Computed values

PBEsol predicts that periclase (MgO) ((111)-plane biaxial strain: +3%) (remark: without LO-TO splitting) has a top zone-centre optical mode of 347 cm-1. As measured, unstrained MgO (rocksalt, Fm-3m) has a highest zone-centre phonon of 396 cm⁻¹ (single crystal, 300 K, infrared spectroscopic ellipsometry). LDA predicts that rhombohedral ordered Mg0.5Zn0.5O in R-3m has an energy relative to the Cm phase of -16.72 meV per atom.